First-principles data

At the PBE0 level, the potassium sodium manganese fluoride KNaMnF4 [I4mm, No. 107] shows a computed energy band gap of 5.01 eV.
According to PBE+SOC, a two-dimensional structure of molybdenum sulfide MoS2 has a computed energy band gap of 1.71 eV.
According to HSE06@PBE, the cadmium zinc sulfide CdZn2S3 [P3m1, No. 156] (-1.5% uniaxial strain along [11-20]) has a computed energy band gap of 2.32 eV.
At the SCAN level, rock-salt LiCl [Fm-3m, No. 225] shows a computed energy band gap of 7.27 eV. In experiments on it, the band gap is 9.5 eV (NaCl structure, approximate value).
According to DFT-HSE06, TiSi3C4 [P3m1, No. 156] has a computed energy band gap of 1.81 eV.
According to GW (G0W0 from PBEsol), B2AsSb [P3m1, No. 156] (-2.4% biaxial strain in the (0001) plane) has a computed energy band gap of 1.04 eV.
According to PBE+D3, InPb [C2/m] has a computed energy band gap of 0.00 eV. Experiment gives InPb (phase not stated) a band gap of 0 eV (a metal, no gap).
According to HSE06@PBE, the tin cadmium oxide SnCdO2 [P4mm, No. 99] (at 6 GPa) has a computed energy band gap of 0.62 eV.
According to DFT-PBE, the gallium fluoride GaF3 [R-3c, No. 167] (on the lattice of AlF3) has a computed energy band gap of 5.00 eV. In experiments on unstrained GaF3 (rhombohedral, R-3c), the band gap is 9.6 eV.
At the rVV10 level, Mn2AsBr [P3m1] (at 3 GPa) shows a computed energy band gap of 0.00 eV.
At the DFT-PBE level, intermetallic FeAl [Pm-3m, No. 221] (+1.2% biaxial strain in the (001) plane) shows a computed energy band gap of 0.00 eV. As measured, unstrained FeAl (Pm-3m) has a band gap of 0 eV (metallic, no gap).
According to SCAN, the manganese platinum antimonide MnPtSb [F-43m, No. 216] has a computed energy band gap of 0.00 eV.